DFT results

1. CeCoSi3 (I4mm): r2SCAN net magnetic moment 0.00 μB per atom
2. cubic Cs2InSbI6 (Fm-3m): r2SCAN density 4.38 g/cm³, energy above competing phases 62 meV/atom, cohesive energy 2.39 eV/atom
3. tetragonal Sr2CaAg2 (P4/mbm): r2SCAN formation energy -0.24 eV per atom
4. tetragonal La2MoO6 (I-42m): r2SCAN volume 16.6 Å³ per atom [expt.: volume = 14.85 Å³/atom (diffraction)]